DFT results

Compound  Space group  System  Functional  Result  experiment
spinel-like LiCoO2  -  -  r2SCAN+U  magnetic moment per atom 0.00 μB/atom  -
Ag3Sn  P63/mmc, no. 194  -  r2SCAN, at 300 K with vibrations  r2SCAN volume at room temperature including vibrational effects 19.27 A^3/atom  Ag3Sn (Pmmn): volume 18.49 Å³/atom (diffraction)
Tl2BaSe2  P-3m1, no. 164  -  r2SCAN+rVV10  magnetic moment per atom 0.00 μB/atom  -
RaAc2Te3S3  Pmmn, no. 59  wavelength: 1064, thickness: 10  DFT (r2SCAN)  ΔR between polarizations at 1064 nm 75 points  -